{"formula": "Sr-Pd-Tl compound SrPd2Tl2", "sg": "Pnma", "xc": "r2SCAN", "bulk modulus [GPa]": 63}
{"formula": "Sc3PN", "sg": "Cmcm", "xc": "r2SCAN", "bulk modulus [GPa]": 123}
{"formula": "ZrGeO4", "sg": "I41/a", "experimental value": "bulk modulus 238 GPa", "xc": "r2SCAN", "bulk modulus [GPa]": 228}
{"formula": "Sc3AlO6", "sg": "Ia-3", "xc": "r2SCAN", "bulk modulus [GPa]": 190}
{"formula": "Pd5Se8 (palladium selenide)", "sg": "F-43m", "xc": "r2SCAN", "bulk modulus [GPa]": 62}
{"formula": "TaRhP (tantalum rhodium phosphide)", "sg": "Pnma", "xc": "r2SCAN+rVV10", "bulk modulus [GPa]": 266}
{"formula": "MgZr5Al3", "sg": "P63/mcm", "xc": "r2SCAN", "bulk modulus [GPa]": 101}
{"formula": "Sc-Ni-Cu compound Sc11Ni4Cu9", "sg": "Cmmm", "xc": "r2SCAN+rVV10", "bulk modulus [GPa]": 101}
{"formula": "Ag8Cu8Hg8MnGe7S32", "sg": "I-4", "xc": "r2SCAN", "bulk modulus [GPa]": 67}
{"formula": "Mg4V2O9 (magnesium vanadium oxide)", "sg": "P-3c1", "xc": "r2SCAN+U", "bulk modulus [GPa]": 169}
{"formula": "Co-Al compound Co8Al", "sg": "I4/mmm", "xc": "r2SCAN", "bulk modulus [GPa]": 197}
{"formula": "Ti2AlGe3", "sg": "Amm2", "xc": "r2SCAN+rVV10", "bulk modulus [GPa]": 123}
{"formula": "thiospinel ZnCr2S4", "experimental value": "bulk modulus 96 GPa (300 K, synchrotron powder XRD in a diamond anvil cell with helium)", "xc": "r2SCAN", "bulk modulus [GPa]": 96}
{"formula": "Ca4Ru6O19", "sg": "I23", "xc": "r2SCAN", "bulk modulus [GPa]": 106}
{"formula": "Y(SeH)2Br", "sg": "P21/m", "xc": "r2SCAN", "bulk modulus [GPa]": 17}
{"formula": "Mn-Sn compound Mn2Sn", "sg": "C2/m", "xc": "r2SCAN", "bulk modulus [GPa]": 70}
{"formula": "Bi7FeSb24Se48", "sg": "Cm", "xc": "r2SCAN+rVV10", "bulk modulus [GPa]": 28}
{"formula": "ZnGa3ON3", "sg": "P3m1", "xc": "r2SCAN+rVV10", "bulk modulus [GPa]": 188}
{"formula": "Ca2Hf7O16", "sg": "R-3", "xc": "r2SCAN+rVV10", "bulk modulus [GPa]": 199}
{"formula": "Pt2Al3", "sg": "P-3m1", "xc": "r2SCAN+rVV10", "bulk modulus [GPa]": 173}
{"formula": "Ba-Mg-Hg compound BaMg6Hg2", "sg": "P4/mmm", "xc": "r2SCAN", "bulk modulus [GPa]": 38}
{"formula": "Ti2Cr3Si (titanium chromium silicide)", "sg": "P63/mmc", "xc": "r2SCAN", "bulk modulus [GPa]": 200}
{"formula": "YSc7Cr8Te8O48", "sg": "P-1", "xc": "r2SCAN+U", "bulk modulus [GPa]": 176}
{"formula": "Nb4N5 (niobium nitride)", "sg": "I4/m", "xc": "r2SCAN+rVV10", "bulk modulus [GPa]": 295}